Calculations on cobalt on the iridium site (Co_{Ir}) in Ba2Ir3O9 [I23, cubic] (1 in 6) with r²SCAN yield a lattice constant a of 9.384 Å, a mean distance from the doped site to its 6 nearest neighbours of 1.906 Å and a change in volume per atom of -2.132 %.

Calculations on Ir substituting for Ta in TaTe4 [C2/c] (1 in 6) with MACE-MPA-0+D3(BJ) (machine-learned potential) yield a substitution energy of 2.25 eV.

Calculations on a neutral N vacancy (next to 3 Ga and 1 In) in In2Ga3Al2N7 [Cm] (42-atom cell) with HSE yield a calculated widest gap near the Fermi level of 2.712 eV and a calculated gap between filled and empty levels of 0.000 eV.

With GGA-PBEsol, we obtain for the (110) face of La3Ag2Zn [P4/mmm, tetragonal] (10.6 Å film) a density of states within about 0.2 eV of the Fermi level of 1.081 states/eV per atom.

With GGA-PBEsol, we obtain for Ba6Sr8Ni [R-3, rhombohedral] an elastic constant C33 of 26.51 GPa, an elastic constant C44 of 5.69 GPa, a Poisson's ratio (Hill average) of 0.265, a longitudinal speed of sound in a polycrystal of 2.430 km/s, a transverse speed of sound in a polycrystal of 1.373 km/s and an elastic Debye temperature of 122.2 K.

With HSE, we obtain for a neutral nitrogen interstitial defect (N_{i}) in Mg7Au [Fm-3m, cubic] (64-atom cell) (remark: doubtful: the cell's symmetry or starting geometry may have kept it from a lower structure) a density of states within about 0.4 eV of the Fermi level of 0.363 states/eV per atom.

With DFT-LDA, we obtain for K4CuAgSb2 [C2/m, monoclinic] a mean electron effective mass of 0.35 electron masses.

With r²SCAN, we obtain for a neutral Pb vacancy in Pb2FeTaO6 [Amm2] (30-atom cell) (remark: not the ground state) a mean outward shift of the defect site's first shell of neighbours of 0.201 Å and a largest shift of a host atom of 0.231 Å.

Calculations on a freestanding sheet of TaWS3Se [Pm, monoclinic] (2 layers) with DFT-LDA (remark: doubtful) yield a work function of 5.82 eV.

With rev-vdW-DF2, we obtain for TiAsS4 [P2/m, monoclinic] a formation energy of -0.76 eV per atom.

Calculations on the (100) surface of Rb5Au3O2 [Pbam] (11.0 Å film) with GGA-PBEsol yield a surface energy of 0.26 J/m².

Calculations on a neutral missing nickel atom (v_{Ni}) (next to 4 Fe and 8 Ni) in FePd2Ni5 [I4/mmm, tetragonal] (32-atom cell) with HISS (remark: doubtful: the cells may be in different spin or electronic states, so their differences needn't come from the stated change) yield a density of states within about 0.4 eV of the Fermi level of 0.275 states/eV per atom, a spin polarisation near the Fermi level of -14.97 %, a net spin moment of the cell of 32.3 μB and a largest spin moment on one atom of 3.326 μB.

With r²SCAN, we obtain for IrPt2Al4 [C2/m] a density of states within about 0.4 eV of the Fermi level of 0.129 states/eV per atom.

Calculations on a neutral hafnium-on-zirconium antisite (Hf_{Zr}) in ordered Hf0.5Zr0.5NbN2 [P-6m2, hexagonal] (32-atom cell, from the pure elements) with SevenNet-0 (machine-learned potential) yield a formation energy of -0.19 eV.

With DFT-LDA, we obtain for the (010) surface of YAlN2 [Pna21] (10.5 Å film) an electron affinity of 2.16 eV.

Calculations on TiNbCAs [P-3m1, trigonal] with optB88-vdW yield a calculated band gap of 0.00 eV.

Calculations on a neutral missing sulfur atom (v_{S}) (site 2 of 3) in Pb6S5Te [C2/m, monoclinic] (36-atom cell, from the pure elements) with r2SCAN+rVV10+SOC (remark: doubtful: it includes the strain energy of another functional's geometry) yield a formation energy of 2.41 eV.

With GGA-PBEsol, we obtain for ordered In0.4Ga0.6As0.4Sb0.6 [Imm2, orthorhombic] a shear modulus (Hill average) of 27.53 GPa, a Young's modulus (Hill average) of 70.30 GPa, a Poisson's ratio (Hill average) of 0.277, a Vickers hardness (empirical estimate) of 4.157 GPa, a longitudinal speed of sound in a polycrystal of 4.000 km/s and a transverse speed of sound in a polycrystal of 2.221 km/s.

Calculations on BaMg2Bi2 [I4/mmm, tetragonal] with PET-OMAD-S (machine-learned potential) yield a formation energy of -0.64 eV per atom.

Calculations on iridium on the cobalt site (Ir_{Co}) in ScHfRuCo [F-43m, cubic] (1 in 8) with DFT-LDA (remark: doubtful: it includes the strain energy of another functional's geometry) yield a substitution energy of -0.99 eV.

Calculations on Cr substituting for P in CuPN2 [I-42d] (1 in 8) with r2SCAN+rVV10 yield a net spin moment of the cell of 1 μB and a largest spin moment on one atom of 1.417 μB.

With HSE, we obtain for the (010) face of Sc5SeS5 [P-1, triclinic] (10.9 Å film) a calculated band gap of 0.00 eV.

Calculations on PrSn2 [Cmmm, orthorhombic] with GGA-PBEsol yield a volume of 25.9 Å³ per atom.

Calculations on the (110) face of Ba2LaAu [P4mm, tetragonal] (13.8 Å film) with BEEF-vdW yield a work function of 2.58 eV.

Calculations on the (010) surface of Ag2CdGeSeTe3 [Cm] (4.4 Å film) with SevenNet-0 (machine-learned potential) yield a surface energy of 0.26 J/m².

With HSE, we obtain for Ba2ZnAl [R3m, rhombohedral] a density of states within about 0.2 eV of the Fermi level of 0.929 states/eV per atom and a mean Fermi velocity of 2.745 10⁵ m/s.

Calculations on bromine on the selenium site (Br_{Se}) in ordered ZnS0.75Se0.25 [P63mc, hexagonal] (1 in 6) with r2SCAN+rVV10 yield a substitution energy of 1.91 eV.

With DFT-LDA, we obtain for AuSn4 [I41/a] a volume of 24.9 Å³ per atom. Experimentally, AuSn4 (Aea2) has a volume of 24.84 Å³/atom (diffraction).

Calculations on a neutral lithium-on-barium antisite (Li_{Ba}) (site 1 of 2) in LiBa3Nb2O9 [P-3m1, trigonal] (45-atom cell) with r²SCAN yield a density of states within about 0.4 eV of the Fermi level of 0.675 states/eV per atom.

With r²SCAN, we obtain for the (010) face of ordered Cd0.2Hg0.2Zn0.6Te [Cm, monoclinic] (6.6 Å film) an electron affinity of 3.57 eV.

With DFT-LDA, we obtain for the (001) face of Pd5Ag2 [C2/c, monoclinic] (10.7 Å film) (remark: doubtful: it includes the strain energy of another functional's geometry) a surface energy of 2.15 J/m².

With HSE12, we obtain for the (11-20) face of FrLuS2 [P63/mmc, hexagonal] (9.9 Å film) a calculated smallest direct gap of 3.232 eV.